Computed values

r2SCANh run on yttrium aluminum oxide YAlO3 (Pbcm) (remark: without LO-TO splitting) finished: highest-frequency Γ mode without LO–TO splitting = 775 cm^-1
HSE06 run on lutetium scandium aluminum oxide LuScAl2O6 (P2_1/m) (remark: without LO-TO splitting) finished: highest-frequency Γ mode without LO–TO splitting = 730 cm^-1
HSE06+D3 run on InSBr (R3m) (remark: without LO-TO splitting) finished: highest-frequency Γ mode without LO–TO splitting = 290 cm^-1
HSE06 run on PbLa6O4(PO4)4 (P-1) (remark: without LO-TO splitting) finished: highest-frequency Γ mode without LO–TO splitting = 1112 cm^-1
r2SCAN run on neodymium tantalum oxide NdTaO4 (C2/c) (remark: without LO-TO splitting) finished: highest-frequency Γ mode without LO–TO splitting = 810 cm^-1
HSE06 run on yttrium hafnium tantalum oxide YHfTaO6 (Pna2_1) (remark: without LO-TO splitting) finished: highest-frequency Γ mode without LO–TO splitting = 849 cm^-1
r2SCAN run on Sc2Ge2O7 (Fd-3m) (remark: without LO-TO splitting) finished: highest-frequency Γ mode without LO–TO splitting = 836 cm^-1
r2SCAN run on aeschynite-type CaTa2O6 (remark: without LO-TO splitting) finished: highest-frequency Γ mode without LO–TO splitting = 906 cm^-1
r2SCAN+U+rVV10 run on lanthanum cobalt hafnium oxide La2CoHfO6 (P2_1/c) (remark: without LO-TO splitting) finished: highest-frequency Γ mode without LO–TO splitting = 701 cm^-1
HSE06 run on Mg2GeO4 (P4_122) (remark: without LO-TO splitting) finished: highest-frequency Γ mode without LO–TO splitting = 740 cm^-1 [expt.: Mg2GeO4 (Fd-3m): highest zone-centre phonon = 777 cm⁻¹ (powder, Raman)]
HSE06 run on calcite-type AlBO3 (remark: without LO-TO splitting) finished: highest-frequency Γ mode without LO–TO splitting = 1285 cm^-1
r2SCAN+U run on CaNdNiTaO6 (Pc) (remark: without LO-TO splitting) finished: highest-frequency Γ mode without LO–TO splitting = 778 cm^-1